Task: estimate the DFT-PBEsol result for ScGa2AlN4 (#65) (+3% biaxial strain in the (010) plane).
Answer: theoretical lowest direct bandgap 0.364 eV

Task: estimate the DFT-HSE06 result for Cu2ZnHfS4 (#121).
Answer: theoretical lowest direct bandgap 2.404 eV

Task: estimate the DFT-HSE06 result for Ca2Y2AgAuTe6 (#38) (-2% biaxial strain in the (001) plane).
Answer: theoretical lowest direct bandgap 1.306 eV

Q: What does EV93 give for silicon dioxide (#5)?
A: The theoretical lowest direct bandgap is 5.758 eV.
Experimentally, SiO2 (P42/mnm) has an optical gap of 8.75 eV (single crystal, 290 K, optical absorption threshold).

Q: What does HISS give for Sr4GeTeI2 (#10) (-3% uniaxial strain along [100])?
A: The theoretical lowest direct bandgap is 0.812 eV, the elastic strain energy is 4.407 meV per atom and the σ_uniaxial (tensile > 0) is -1.200 GPa.

Task: estimate the DFT-HSE06 result for InAlAsSb (#25).
Answer: theoretical lowest direct bandgap 0.867 eV

Q: What does DFT-HSE06 give for Ba3B2Ti3O12 (#189) (-0.8% biaxial strain in the (0001) plane)?
A: The theoretical lowest direct bandgap is 4.157 eV.

Task: estimate the DD-RSH-CAM result for CdZn4O5 (#12).
Answer: theoretical lowest direct bandgap 3.638 eV

Task: estimate the SCAN+rVV10 result for Cd2ZnS2Se (#44).
Answer: theoretical lowest direct bandgap 1.499 eV

Task: estimate the DFT-HSE06 result for Sr2Bi2O7 (#74).
Answer: theoretical lowest direct bandgap 1.797 eV

Task: estimate the DFT-HSE06 result for ZnPbO3 (#148).
Answer: theoretical lowest direct bandgap 1.394 eV

Task: estimate the DFT-HSE06 result for MgCdSe2 (#123).
Answer: theoretical lowest direct bandgap 1.431 eV

Task: estimate the DFT-HSE06 result for BiSbTe3 (#11).
Answer: theoretical lowest direct bandgap 1.068 eV

Q: What does GW (G₀W₀@HSE06) give for CaSr3S4 (#123)?
A: The theoretical lowest direct bandgap is 4.427 eV.

Q: What does DSH give for BaZrO3 (I4/mcm) (+3% biaxial strain in the (001) plane, other dimensions held)?
A: The theoretical lowest direct bandgap is 5.694 eV.
Experimentally, unstrained BaZrO3 (cubic perovskite, Pm-3m) has a smallest direct gap of 4.89 eV (UV-visible transmittance).

Q: What does DFT-PBEsol give for K2CaZn2Te4 (#12) (on the lattice of K2CaCd2Te4)?
A: The theoretical lowest direct bandgap is 1.239 eV.

Q: What does TASK give for Y2Se2Te (#164)?
A: The theoretical lowest direct bandgap is 2.649 eV.

Q: What does r2SCANh give for Ag2InGaTe4 (#82)?
A: The theoretical lowest direct bandgap is 1.202 eV.
In experiments on AgGa0.5In0.5Te2 (alloy, I-42d), the band gap is 1.16 eV (film, 295 K, optical absorption edge).

Task: estimate the vdW-DF3-opt2 result for CsGaTe2 (#2).
Answer: theoretical lowest direct bandgap 1.645 eV

Q: What does HSE03 give for InSiTe3 (#162) (+2.4% biaxial strain in the (0001) plane, other dimensions held)?
A: The theoretical lowest direct bandgap is 1.164 eV.

Q: What does DD-RSH-CAM give for InAl3P2As2 (#115) (-1% uniaxial strain along [110])?
A: The theoretical lowest direct bandgap is 2.013 eV.

Task: estimate the BEEF-vdW result for ZnAlPSe (#160).
Answer: theoretical lowest direct bandgap 2.020 eV

Q: What does SCAN0 give for CsTlIn2I4 (#10) (-1% uniaxial strain along [010])?
A: The theoretical lowest direct bandgap is 3.589 eV.

Task: estimate the DFT-r2SCAN result for Al7As3Sb4 (R3m).
Answer: theoretical lowest direct bandgap 0.876 eV